Calculated properties

When unstrained TiS3 (P21/m) is measured, the optical gap is 1.0 eV (rounded literature value). PBEsol+DMFT gives titanium trisulfide in Cmcm ((010) biaxial strain, ε = -0.75%) a calculated Eg of 0.3 eV.
HSE predicts that Cu4SnGeS6 in Cm (+1% biaxial strain in the (100) plane) has a calculated Eg of 0.7 eV.